Simulation summary

compound & symmetry & system & expt. & method & remark & result \\
\hline
MoTi & Pmmn, no. 59 & - & - & HSEsol & - & density of states within about 0.4 eV of the Fermi level 0.824 states/eV per atom \\
BeRbF$_3$ (001) & P2$_1$2$_1$2$_1$, no. 19 & film 18.8 angstroms in thickness & - & HSEsol & - & calculated band gap 8.4 eV \\
MgTiFe4 & F-43m & - & - & r2SCAN & doubtful & density of states within about 0.4 eV of the Fermi level 0.793 states/eV per atom; spin polarisation near the Fermi level -48.71 %; largest spin moment on one atom 2.521 μB \\
AlZn$_2$AgLa$_4$ & R$\bar{3}$m, no. 166 & substitutional silicon on the aluminum site (Si$_\text{Al}$), substituted fraction x = 1/4 & - & PBEsol & - & density of states within about 0.4 eV of the Fermi level 0.931 states/eV per atom \\
lead dioxide & Pnma, no. 62 & substitutional tin on the lead site (Sn$_\text{Pb}$), substituted fraction x = 1/8 & - & PBEsol & - & substitution energy -2.2 eV \\
BiSn$_5$Mg$_6$ & Immm, no. 71 & - & - & HSE06 & - & calculated band gap 0.0 eV \\
RhPO5 & C2/c & neutral O vacancy (site 1 of 3), 28-atom cell, from the pure elements & - & MACE-MPA-0 (machine-learned potential) & - & formation energy 0.9 eV \\
HfTaSe & P4/nmm & neutral Hf vacancy, 24-atom cell & - & r2SCAN & - & density of states within about 0.4 eV of the Fermi level 0.539 states/eV per atom \\
KTe$_3$O$_6$F & R$\bar{3}$, no. 148 & neutral vacancy on the fluorine sublattice (V$_\text{F}$), 44-atom supercell, referenced to the pure elements & - & HSE06 & - & formation energy 4.6 eV \\
CoIrTiSi & F$\bar{4}$3m, no. 216 & substitutional arsenic on the silicon site (As$_\text{Si}$), substituted fraction x = 1/8 & - & r2SCAN & not the ground state; doubtful: the moment doesn't fit the electron count, so bands are partly filled on this k-mesh & net spin moment of the cell 16.83 μB; largest spin moment on one atom 1.669 μB \\
Al$_2$CuSe$_3$I (010) & Cm, no. 8 & film 7.8 angstroms in thickness & - & r2SCAN & - & ionization potential 5.2 eV \\
Hg6SeTe5 & P2 & - & - & r2SCAN & - & lattice constant a 7.984 Å; lattice constant b 4.686 Å; lattice constant c 10.30 Å \\
Ta2NbW9 & Immm & - & - & PET-MAD-S 1.6 (machine-learned potential) & - & formation energy -0.1 eV/atom \\
Ga$_6$P$_2$As$_3$Sb (010) & Cm, no. 8 & film 12.0 angstroms in thickness & - & mBEEF & - & electron affinity 4.0 eV \\
Cu$_5$Ni (10$\bar{1}$0) & P$\bar{3}$m1, no. 164 & film 8.7 angstroms in thickness & - & r2SCAN & - & surface energy 1.9 J/m2 \\
ZnPS$_3$ & R$\bar{3}$, no. 148 & sheet, N = 4 layers & - & BEEF-vdW & - & electron affinity 4.4 eV \\
MnFe2PtNi4 & Amm2 & - & - & PBEsol & - & volume 12 Å³/atom \\
cubic double perovskite strontium aluminum niobate & - & substitutional platinum on the niobium site (Pt$_\text{Nb}$), substituted fraction x = 1/4 & - & TM & - & net spin moment of the cell 0.999 μB; largest spin moment on one atom 0.353 μB \\
Al$_2$Ga$_4$AsSb$_5$ & P3m1, no. 156 & - & - & LDA & - & calculated gap between filled and empty levels 0.000 eV \\
SnHf$_2$Se$_6$ & C2/m, no. 12 & sheet, 1 ML & - & HSE06+D3 & - & calculated band gap 1.1 eV \\
Zr$_3$Hf$_3$C$_2$N$_4$ & P3m1, no. 156 & neutral vacancy on the carbon sublattice (V$_\text{C}$) (next to 6 Zr), 36-atom supercell, referenced to the pure elements & - & PET-OMAD-S (machine-learned potential) & - & formation energy 1.5 eV \\
TiAl3-type Pd$_3$V & - & substitutional tantalum on the vanadium site (Ta$_\text{V}$), substituted fraction x = 1/8 & - & HSEsol & doubtful: the cell isn't fully relaxed & density of states within about 0.4 eV of the Fermi level 0.448 states/eV per atom; spin polarisation near the Fermi level 1.44 %; net spin moment of the cell 15.27 μB; largest spin moment on one atom 2.170 μB \\
Rh$_2$Mg & P6$_3$/mmc, no. 194 & - & - & PET-OMAD-S (machine-learned potential) & - & elastic constant C44 29.46 GPa; Poisson's ratio (Hill average) 0.360; longitudinal speed of sound in a polycrystal 5.431 km/s; transverse speed of sound in a polycrystal 2.543 km/s; elastic Debye temperature 341.9 K \\
red lead (100) & Pbam, no. 55 & film 17.0 angstroms in thickness & - & PBEsol & - & electron affinity 4.9 eV \\
AgFe$_5$Ge$_2$ & P$\bar{4}$m2, no. 115 & middle dopant–dopant configuration & - & optB86b-vdW & doubtful: it includes the strain energy of another functional's geometry & interaction energy of the pair (negative for attraction) -0.341 eV \\
TaZr$_2$Ge$_2$ (101) & P4/mbm, no. 127 & film 9.9 angstroms in thickness & - & rVV10 & - & density of states within about 0.2 eV of the Fermi level 0.669 states/eV per atom \\
Cs$_3$H$_2$F (110) & I4/mmm, no. 139 & film 12.2 angstroms in thickness & - & HSE06 & - & distance between the film's outermost nuclei 9.557 Å; shortest distance between two atoms 2.922 Å \\
Ni$_3$Sb$_2$As$_2$ (010) & P2$_1$/c, no. 14 & film 15.9 angstroms in thickness & - & PBEsol & - & surface energy 1.0 J/m2 \\
ZrNbW4 & F-43m & - & - & BLYP & - & density of states within about 0.4 eV of the Fermi level 0.675 states/eV per atom \\
Cd$_3$Mg$_2$STe$_4$ & Imm2, no. 44 & - & - & r2SCAN & - & hole mass (harmonic mean over directions) 0.490 m_e \\
KTaO3 & C2/c & - & KTaO3 (perovskite, Pm-3m): formation enthalpy -1408 kJ/mol (powder, calorimetry) & r2SCAN & - & formation energy -2.8 eV/atom \\
AlGa$_3$In$_3$Sb$_7$ & Cm, no. 8 & neutral gallium-on-antimony antisite (Ga$_\text{Sb}$) (site 6 of 7), 42-atom supercell, referenced to the pure elements & - & N12 & doubtful: it includes the strain energy of another functional's geometry & formation energy 1.2 eV \\